| Formula | Symmetry | Case | Method | Volume [Å³ per atom] | measured |
|---|---|---|---|---|---|
| Mg4IrCu | I422 | at 10 GPa | vdW-DF-cx | 16.3 | - |
| LiCdPS4 | I-4 | - | optB88-vdW | 23.5 | - |
| chalcopyrite ZnSnSb2 | - | -2% [110] uniaxial strain | SOGGA | 30.4 | - |
| ordered Mg0.5Zn0.5Zr | P4mm | - | WC | 19.9 | - |
| ordered PtSe0.75S0.25 | I-42m | - | SG4 | 20.4 | - |
| FrRbAg2Te2 | P-3m1 | at 4.5 GPa | hybrid DFT (HSE06) | 32.0 | - |
| NaRb2TlF6 | R-3 | - | DFT (r2SCAN) | 17.0 | - |
| HgZn3Se4 | P-43m | - | DFT (r2SCAN) | 24.3 | - |
| ScCuSe2 | C2/m | - | PET-OMAD-S (machine-learned potential) | 20.0 | - |
| WPt4Pd | Pmmm | - | DFT (r2SCAN) | 15.2 | - |
| Hf2TiS2Se4 | P-3m1 | - | r2SCAN+D3(BJ) | 23.1 | - |
| Nb2V2GeSi | P4mm | - | r2SCAN+SOC | 15.0 | - |
| Sr4Ir2Pt2C3N | Fmmm | - | MACE-MPA-0 (machine-learned potential) | 20.2 | - |
| B2 TiIr | - | - | HISS | 14.7 | TiIr (P4/mmm): volume = 14.74 Å³/atom (diffraction) |
| ordered In0.8Al0.2N | R3m | - | PBEsol0 | 14.1 | - |
| α-Ti | P63/mmc | +2.4% biaxial strain parallel to (10-10) | GFN1-xTB (tight binding) | 18.7 | unstrained Ti (P63/mmc): volume = 17.64 Å³/atom (diffraction) |
| ZrGa2Ge | P4/mmm | - | DFT-PBEsol | 17.1 | - |
| CaAgMgSi2 | I-4m2 | - | DFT (LDA) | 18.9 | - |
| alpha-Sn | - | -1.2% biaxial strain parallel to (001) | DFT (LDA) | 33.6 | unstrained Sn (Fd-3m): volume = 34.19 Å³/atom (diffraction) |
| Ti3Pd5 | P4/mmm | +3% biaxial strain parallel to (001) | hybrid DFT (HSE06) | 15.8 | - |
| YNiSi | P-6m2 | - | OFR2 | 17.7 | - |
| BeTe | P42/mnm | - | DFT-PBEsol | 23.1 | - |
| gamma′-Co4N | - | - | r2SCAN+rVV10 | 10.1 | - |
| Zr8AgAuIn2 | C2/m | +2% biaxial strain in the (001) plane | hybrid DFT (HSE06) | 22.0 | - |
| ScInW2O8 | P-3m1 | - | MACE-MPA-0 (machine-learned potential) | 20.3 | - |
| ordered CdSn0.5Ge0.5As2 | I-4 | - | DFT (r2SCAN) | 26.8 | - |
| HgScAu2Si2 | P-6m2 | +3% biaxial strain parallel to (0001) | DFT (r2SCAN) | 19.0 | - |
| ZrW2N3 | R32 | - | DFT-PBEsol | 10.6 | - |
| Ti2VW | Fm-3m | - | r2SCAN+D3(BJ) | 15.6 | - |
| Ca4AsSe2Cl | I4/mmm | - | DFT (LDA) | 24.5 | - |
| Mg6Cu2AuBi3 | Immm | - | DFT-PBEsol | 21.7 | - |
| LiAuF4 | I4/mcm | - | DFT-PBEsol | 12.4 | LiAuF4 (C2/c): volume = 12.22 Å³/atom (diffraction) |